Calculated properties

Task: estimate the PBEsol+DMFT result for MoPd6Au2 (space group C2/m).
Answer: calculated band gap 0.00 eV

Task: estimate the hybrid DFT (HSE06) result for BiAlBr6 (space group R-3).
Answer: calculated band gap 3.23 eV

Task: estimate the hybrid DFT (HSE06) result for PtCo2Ni9 (space group P4/mmm) (P = 4 GPa) (remark: doubtful: the cell isn't fully relaxed).
Answer: calculated band gap 0.00 eV

Task: estimate the HSE06+D3(BJ) result for C4N5S3 (space group P-1) (+2% biaxial strain in the (100) plane, other dimensions held).
Answer: calculated band gap 0.00 eV

Q: What does DFT (r2SCAN) give for Sr6TaO8 (space group Fm-3m)?
A: The calculated band gap is 0.00 eV.

Task: estimate the DFT (r2SCAN) result for Cd3Hg3TeS3Se2 (space group Cm) (remark: doubtful: the gap is so narrow that the bands may be crossed or inverted).
Answer: calculated band gap 0.04 eV

Task: estimate the N12-SX result for Ag7Ge (space group Fm-3m) (at the lattice parameters of Pd7Ge).
Answer: calculated band gap 0.00 eV

Q: What does vdW-DF-cx give for InAlSe3 (space group Cmc2_1) (biaxially strained by +3% in the (010) plane)?
A: The calculated band gap is 0.86 eV.

Q: What does hybrid DFT (HSE06) give for Cr2TaNbC4 (space group Imma) (Imma configuration, 46% heteroatomic pairs)?
A: The calculated band gap is 0.00 eV.

Task: estimate the evGW0@r2SCAN result for Bi3SbSe2Te4 (space group Pm) (biaxially strained by +2% in the (010) plane).
Answer: calculated band gap 0.70 eV

Task: estimate the hybrid DFT (HSE06) result for Cd4GeSiO8 (space group P2/m) (at the lattice parameters of Cd4SnSiO8).
Answer: calculated band gap 2.04 eV

Q: What does hybrid DFT (HSE06) give for beta-MgMoO4 (space group C2/m) (-2.25% biaxial strain in the (001) plane, other dimensions held)?
A: The calculated band gap is 5.29 eV.
Experiment gives MgMoO4 (C2/m) an optical gap of 4.97 eV (the energy at which the edge's Urbach tails converge, from 100 to 500 K, by optical absorption, on a single crystal).

Task: estimate the DFT (PBEsol) result for NbW5Mo6 (space group Immm).
Answer: calculated band gap 0.00 eV

Task: estimate the HSE06+D3(BJ) result for HfPt2Se6 (space group C2/m).
Answer: calculated band gap 1.04 eV

Task: estimate the DFT (r2SCAN) result for ordered Cd0.5Mg0.5Se (space group Cmc2_1).
Answer: calculated band gap 1.16 eV

Task: estimate the hybrid DFT (HSE06) result for alpha-PbO2-type SnO2 (space group Pbcn) (remark: doubtful: two programs disagree under PBEsol).
Answer: calculated band gap 3.20 eV
In experiments on SnO2 (Pbcn), the band gap is 3.74 eV (film, optical transmission).

Q: What does hybrid DFT (HSE06) give for Cd5MgTe5S (space group Cm)?
A: The calculated band gap is 0.34 eV.

Task: estimate the hybrid DFT (HSE06) result for Ge2TiSe2Te2 (space group C2/m) (remark: doubtful: the cell's symmetry or starting geometry may have kept it from a lower structure).
Answer: calculated band gap 0.00 eV

Task: estimate the DD-PBE0 result for C5H16N2O10P2 (space group P-1) (P = 0.5 GPa).
Answer: calculated band gap 7.54 eV

Task: estimate the HSE06+D3(BJ) result for La2GeCl2 (space group R-3m).
Answer: calculated band gap 0.76 eV

Q: What does evGW@r2SCAN give for Mg2Cd4Se2S3Te (space group Cm) (+3.6% shear strain between [100] and [010])?
A: The calculated band gap is 2.44 eV.

Q: What does SCAN+rVV10 give for Cr2TiZr2N5 (space group R3m)?
A: The calculated band gap is 0.00 eV.

Q: What does DFT (r2SCAN) give for Ba2Pd2Ag (space group C2/c)?
A: The calculated band gap is 0.00 eV.

Task: estimate the HSE12s result for MgHgZn2TeSe3 (space group Cm) (Cm configuration, 67% heteroatomic pairs).
Answer: calculated band gap 1.85 eV